CdLi₂Pb [#225]; GGA-PBEsol; lowest optical phonon at the zone centre (negative if imaginary): 72.75 cm⁻¹
ordered Si₁.₅Ge₁.₅N₄ [#6], +1.2% biaxial strain in the (001) plane; PBE0@PBE; computed smallest direct gap: 5.274 eV
trigonal tellurium, -2.4% biaxial strain in the (0001) plane, other dimensions held; r²SCAN+D3(BJ) (remark: without LO-TO splitting); highest zone-center phonon: 136 cm-1 [expt.: unstrained Te (P3221): highest zone-centre phonon 141 cm⁻¹ (Raman at room temperature)]
ordered In₀.₂₅Al₀.₅Ga₀.₂₅P₀.₂₅As₀.₇₅ [#6], +1.5% biaxial strain in the (001) plane, other dimensions held; GGA-PBE; energy relative to the unstrained cell: 5.071 meV/atom; mean in-plane stress, positive in tension: 2.163 GPa
Ca₂FeO₆V [#123]; GGA-PBEsol; magnetic moment: 0.3 μB/atom
ordered InGa₀.₅Al₀.₅O₃ [#146], at 6 GPa; PBE+D3; electron effective mass: 0.23 m_e
As₂AuBa₂Pt [#187], +0.75% biaxial strain in the (11-20) plane; PET-MAD-S 1.6 (machine-learned potential); volume: 27 Å³/atom
Co₆TaV [#187], at 8 GPa; WC+SOC; density of states within about 0.2 eV of the Fermi level: 0.876 states/eV per atom
ZrTi3O8 [Cm], at 10 GPa; GGA-PBE; lattice constant a: 12.31 Å; lattice constant b: 3.759 Å; lattice constant c: 6.601 Å; density: 4.109 g/cm³; mean distance to the nearest neighbour: 1.860 Å; shortest distance from O to its first shell of neighbours: 1.757 Å
LaLuO₆Sc₂ [#164], +1% biaxial strain in the (0001) plane; CHGNet 0.3.0 (machine-learned potential); volume: 14 Å³/atom
Al₂COZr₄ [#164]; GGA-PBEsol; volume: 16 Å³/atom
hafnium(IV) selenide (HfSe₂) [#194]; PET-OMat-S (machine-learned potential) (remark: doubtful: it includes the strain energy of another functional's geometry); energy relative to the octahedral (1T) structure: 179.6 meV/atom
Ba2TiSnO6 [P4/mmm], +2% biaxial strain in the (001) plane; PBEsol0; computed band gap: 3.9 eV
gallium monoarsenide (GaAs), -1.6% biaxial strain in the (001) plane; GGA-PBE (remark: without LO-TO splitting); highest zone-center phonon: 259 cm-1 [expt.: unstrained GaAs (F-43m): highest zone-centre phonon 267.5 cm⁻¹ (zone-centre TO phonon)]
Sb2Te3 [R-3m], at 1 GPa; PBE+D3(BJ) (remark: without LO-TO splitting); highest zone-center phonon: 170 cm-1 [expt.: Sb2Te3 (rhombohedral, R-3m) at ambient pressure: highest zone-centre phonon 165 cm⁻¹ (Raman spectroscopy)]
GaInNSb [#160]; GGA-PBE (remark: doubtful); mean Fermi velocity: 4.633 10⁵ m/s
ClCuPSb [#156]; DFT-LDA; lowest optical phonon at the zone centre (negative if imaginary): 45.25 cm⁻¹
ordered Sn₀.₂Si₀.₈C [#156], -2% uniaxial strain along [0001]; GGA-PBE; energy relative to the unstrained cell: 6.855 meV/atom; uniaxial stress, positive in tension: -9.413 GPa
CN₂Ti₂W [#44]; GGA-PBE; density of states within about 0.2 eV of the Fermi level: 0.407 states/eV per atom
Al₃Pt [#123]; PET-OMat-S (machine-learned potential) (remark: without LO-TO splitting); highest zone-center phonon: 290 cm-1
Mg3NiC4 [Immm]; PET-OMat-S (machine-learned potential); bulk modulus: 120 GPa
AlCa₂O₆Ta [#87]; GGA-PBEsol; electron effective mass: 1.13 m_e
PtNi7Ge2Si6 [Pm], +1.2% biaxial strain in the (010) plane; GGA-PBEsol; longest distance from Si to its first shell of neighbours: 2.756 Å; strain normal to the (010) plane: -1.452 %
WMoSe4 [P-6m2], -2.25% uniaxial strain along [0001], other dimensions held; GW (G0W0 from PBE); computed smallest direct gap: 1.749 eV [expt.: unstrained WMoSe4 (alloy, P63/mmc): smallest direct gap 1.6 eV (80 K, reflectance)]
PS₃Sn, sheet; HSE06@PBE; computed band gap: 2.3 eV
2H-gallium(III) antimonide, +2.25% shear strain between [1-100] and [11-20]; GGA-PBEsol (remark: without LO-TO splitting); highest zone-center phonon: 221 cm-1 [expt.: GaSb (F-43m): highest zone-centre phonon 226 cm⁻¹ (by Raman scattering, on a bulk sample)]
LaAlTe3 [P3m1]; PBE+D3(BJ); electron effective mass: 0.17 m_e
C₆HfSi₅ [#156]; GGA-PBE; density: 4.757 g/cm³; mean distance to the nearest neighbour: 1.921 Å; lattice constant a: 3.159 Å; lattice constant c: 15.79 Å; mean distance from the Hf site to its 4 nearest neighbours: 2.113 Å
HfSeTe [#10], +1.2% uniaxial strain along [100]; PBE+D3(BJ); energy relative to the unstrained cell: 0.467 meV/atom; uniaxial stress, positive in tension: 0.493 GPa
Ga2GeSiO7 [Cm]; r²SCAN (remark: doubtful); hole mass (harmonic mean over directions): 2.114 m_e
MoSe₂Te₂Ti [#6], at 1.5 GPa; PBE+D3(BJ); longest distance from Te to its first shell of neighbours: 2.765 Å; change in volume: -3.146 %
dysprosium orthotantalate (DyTaO₄) [#13], -3% uniaxial strain along [010], other dimensions held; GGA-PBEsol (remark: not the ground state; doubtful); energy relative to the unstrained cell: 8.021 meV/atom